{"formula": "Zn3Se2Te", "sg": "Imm2, No. 44", "xc": "HSE06", "computed lowest direct band-gap energy E_dir [eV]": 1.993}
{"formula": "SrCaGe2TeS3", "sg": "Pm, No. 6", "xc": "PBEsol", "CBM effective mass [m_e]": 0.61}
{"formula": "NbCuZn2", "sg": "Cmmm", "xc": "PBEsol+DMFT", "largest screened d-shell local moment in the paramagnetic phase [μB]": 0.096, "largest instantaneous d-shell moment m_inst [μB]": 1.760, "m*/m_band": 1.089}
{"formula": "MgSn3S2Se2", "sg": "R-3m", "xc": "PET-OMAD-S (machine-learned potential)", "E_form [eV per atom]": -0.66}
{"formula": "L12 TiAl3", "sg": "Pm-3m", "case": "+1% uniaxial strain along [110], other dimensions held", "xc": "vdW-DF3-opt1", "lowest zone-center optical phonon frequency (negative if imaginary) [1/cm]": 249.6}
{"formula": "CeFeGe3", "sg": "I4mm", "xc": "LDA", "remark": "doubtful: the average over energy may be far from the value at the Fermi level itself, and can even change the other way", "average DOS within approximately ±0.2 eV of the Fermi level [states/eV per atom]": 1.214}
{"formula": "IrPtAl2", "sg": "P4/mmm, No. 123", "xc": "optPBE-vdW", "average DOS within approximately ±0.2 eV of the Fermi level [states/eV per atom]": 0.226, "average band velocity magnitude at EF [10⁵ m/s]": 9.448, "G_VRH [GPa]": 87.70, "VRH Young's modulus [GPa]": 230.1, "elastic stiffness coefficient c11 [GPa]": 303.5, "elastic stiffness coefficient c12 [GPa]": 154.9}
{"formula": "Cu2HgBrCl2I", "sg": "P1, No. 1", "xc": "PET-OMat-S (machine-learned potential)", "average volume per atom [Å^3/atom]": 28.6}
{"formula": "TlVF6", "sg": "R-3m, No. 166", "xc": "LDA", "reciprocal of the direction-averaged inverse hole effective mass [m_e]": 0.788, "G_VRH [GPa]": 11.88, "VRH Young's modulus [GPa]": 32.23, "elastic stiffness coefficient c11 [GPa]": 73.69, "elastic stiffness coefficient c12 [GPa]": 31.09}
{"formula": "MgZnSeTe", "sg": "R3m, No. 160", "case": "+0.8% (0001) biaxial strain", "xc": "r2SCAN", "computed lowest direct band-gap energy E_dir [eV]": 2.160}
{"formula": "HgBe2SSe2", "sg": "P3m1, No. 156", "xc": "PBEsol", "bulk modulus B [GPa]": 68}
{"formula": "AlGa2P2Sb", "sg": "Cm, No. 8", "case": "+2% (100) biaxial strain, out-of-plane dimension fixed", "xc": "r2SCAN", "computed Eg [eV]": 1.05}
{"formula": "C16 Zr2Ni", "xc": "PBEsol+DMFT", "largest screened d-shell local moment in the paramagnetic phase [μB]": 0.032, "largest instantaneous d-shell moment m_inst [μB]": 1.039, "m*/m_band": 1.049}
{"formula": "Sc2LaCu", "sg": "P4mm, No. 99", "xc": "PET-OMat-S (machine-learned potential)", "elastic stiffness coefficient c44 [GPa]": 27.69, "Poisson's ratio (Voigt–Reuss–Hill average)": 0.316, "vL (polycrystal) [km s⁻¹]": 4.028, "transverse acoustic velocity vT in polycrystalline form [km s⁻¹]": 2.088, "Debye temperature from elastic wave velocities [K]": 240.4}
{"formula": "digallium tetrabromide", "sg": "C2/m, No. 12", "xc": "HSE06+D3", "computed lowest direct band-gap energy E_dir [eV]": 3.687}
{"formula": "plumbic oxide", "sg": "I4_1/amd, No. 141", "case": "+1.5% (100) biaxial strain", "xc": "LDA", "average DOS within approximately ±0.2 eV of the Fermi level [states/eV per atom]": 0.459, "E_strained − E_unstrained [meV per atom]": 4.400, "average in-plane stress (tensile positive) [GPa]": 2.972}
{"formula": "Au3Ag", "sg": "Pmm2, No. 25", "xc": "r2SCAN", "remark": "without LO-TO splitting", "ω_max(Γ) [1/cm]": 150}
{"formula": "Cu2Co2PtNi", "sg": "P4/mmm, No. 123", "case": "+0.5% (001) biaxial strain", "xc": "r2SCAN", "lowest zone-center optical phonon frequency (negative if imaginary) [1/cm]": 79.36}
{"formula": "Ta9Sn2Pb", "sg": "C2/m, No. 12", "xc": "r2SCAN", "transverse acoustic velocity vT in polycrystalline form [km s⁻¹]": 1.791, "Debye temperature from elastic wave velocities [K]": 226.8}
{"formula": "monoclinic Cu2SiS3", "case": "+1.5% (001) biaxial strain", "xc": "r2SCAN", "lowest zone-center optical phonon frequency (negative if imaginary) [1/cm]": 66.95, "one-third of the trace of the high-frequency dielectric tensor": 7.813, "static refractive index n(0) averaged over directions": 2.795}
{"formula": "MgLaNi2As2", "sg": "P-3m1, No. 164", "xc": "r2SCAN", "lowest zone-center optical phonon frequency (negative if imaginary) [1/cm]": 99.22}
{"formula": "Cs3PS3", "sg": "R3m", "case": "+1.5% uniaxial strain along [1-100]", "xc": "HSE06", "computed Eg [eV]": 3.31}
{"formula": "WNi4", "sg": "I4/m, No. 87", "xc": "TM", "average DOS within approximately ±0.2 eV of the Fermi level [states/eV per atom]": 0.931}
{"formula": "Sr2ScRuO6", "sg": "Fm-3m, No. 225", "case": "cell parameters taken from Ba2ScRuO6", "xc": "rMS-RPBEl", "maximum spin magnetic moment on a single atom [μB]": 2.001, "expt.": "unstrained Sr2ScRuO6 (P21/c): ordered moment 1.97 μB (for Ru, 3 K, neutron powder diffraction)"}
{"formula": "CaAg4P2", "sg": "Cmmm, No. 65", "xc": "HSE06", "remark": "without LO-TO splitting", "ω_max(Γ) [1/cm]": 415}
{"formula": "ZrHfSe2Te2", "sg": "P2/m", "xc": "LDA", "E_form [eV per atom]": -1.09}
{"formula": "B2 MnPd", "sg": "Pm-3m", "case": "-1% biaxial strain in the (110) plane", "xc": "HISS", "remark": "not the ground state", "magnetic moment [μB/atom]": 2.42}
{"formula": "YAlF6", "sg": "Fm-3m, No. 225", "xc": "PBEsol", "Poisson's ratio (Voigt–Reuss–Hill average)": 0.308, "vL (polycrystal) [km s⁻¹]": 7.125, "transverse acoustic velocity vT in polycrystalline form [km s⁻¹]": 3.751, "Debye temperature from elastic wave velocities [K]": 499.1}
{"formula": "Ga2AlN2As", "sg": "P3m1", "case": "at 4 GPa", "xc": "PBEsol", "average volume per atom [Å^3/atom]": 13.8}
{"formula": "rhombohedral double perovskite Ba2BiTaO6", "xc": "r2SCAN", "one-third of the trace of the high-frequency dielectric tensor": 5.135, "static refractive index n(0) averaged over directions": 2.266, "ne − no": -0.022}
{"formula": "MgZrN2", "sg": "I4_1/amd, No. 141", "case": "-1% (001) biaxial strain", "xc": "PBEsol", "average volume per atom [Å^3/atom]": 11.2}
{"formula": "TiGe", "sg": "P21/m", "xc": "PBEsol+DMFT", "largest screened d-shell local moment in the paramagnetic phase [μB]": 0.104, "largest instantaneous d-shell moment m_inst [μB]": 1.645, "m*/m_band": 1.171}